{"compound": "R8 Si", "method": "r²SCAN", "volume [Å³ per atom]": 18.1, "expt.": "Si (Fd-3m): volume 20.02 Å³/atom (300 K, diffraction)"}
{"compound": "RbLiTa2O6 (rubidium lithium tantalum oxide)", "space_group": "R32", "system": "at p = 10 GPa", "method": "PET-MAD-S 1.6 (machine-learned potential)", "volume [Å³ per atom]": 11.6}
{"compound": "half-Heusler MgCuSb", "system": "-0.75% (001) biaxial strain", "method": "AM05", "volume [Å³ per atom]": 19.8, "expt.": "unstrained MgCuSb (F-43m): volume 19.55 Å³/atom (diffraction)"}
{"compound": "rocksalt HfC", "method": "RPBE", "volume [Å³ per atom]": 12.8}
{"compound": "CdHgTe2 (cadmium mercury telluride)", "space_group": "P3m1", "system": "+2% (0001) biaxial strain", "method": "Stillinger-Weber (force field)", "volume [Å³ per atom]": 34.6}
{"compound": "Pb2TiZrO6 (lead titanium zirconium oxide)", "space_group": "I4mm", "method": "GGA-PBEsol", "volume [Å³ per atom]": 13.3}
{"compound": "CsCl-type RbF", "method": "r²SCAN", "volume [Å³ per atom]": 19.3, "expt.": "RbF (Fm-3m): volume 22.43 Å³/atom (diffraction)"}
{"compound": "RbKNb2O6 (rubidium potassium niobium oxide)", "space_group": "P4/mmm", "system": "+1.6% [001] uniaxial strain", "method": "r²SCAN", "volume [Å³ per atom]": 13.1}
{"compound": "Sc3Al2N5 (scandium aluminum nitride)", "space_group": "R-3m", "system": "+1% (11-20) biaxial strain", "method": "SevenNet-0 (machine-learned potential)", "volume [Å³ per atom]": 10.4}
{"compound": "FePtNi2", "space_group": "Pmm2", "system": "-4.5% biaxial strain in the (001) plane", "method": "SevenNet-0 (machine-learned potential)", "volume [Å³ per atom]": 12.1}
{"compound": "Co3Cu4Pt", "space_group": "P3m1", "system": "+0.8% biaxial strain in the (0001) plane", "method": "MACE-MPA-0 (machine-learned potential)", "volume [Å³ per atom]": 12.4}
{"compound": "fcc Ag", "method": "r²SCAN", "volume [Å³ per atom]": 17.3, "expt.": "volume 17.05 Å³/atom (293 K, diffraction)"}
{"compound": "Ca2SrTi3O9 (calcium strontium titanium oxide)", "space_group": "Amm2", "method": "PET-MAD-S 1.6 (machine-learned potential)", "volume [Å³ per atom]": 11.6}
{"compound": "NaLaTi2O6 (sodium lanthanum titanium oxide)", "space_group": "I-42m", "method": "GGA-PBEsol", "volume [Å³ per atom]": 11.5}
{"compound": "CuAu-ordered InGaP2", "space_group": "P-4m2", "method": "GGA-PBEsol", "volume [Å³ per atom]": 22.6}
{"compound": "14H-SiC", "method": "GGA-PBEsol", "volume [Å³ per atom]": 10.4, "expt.": "volume 10.35 Å³/atom (diffraction)"}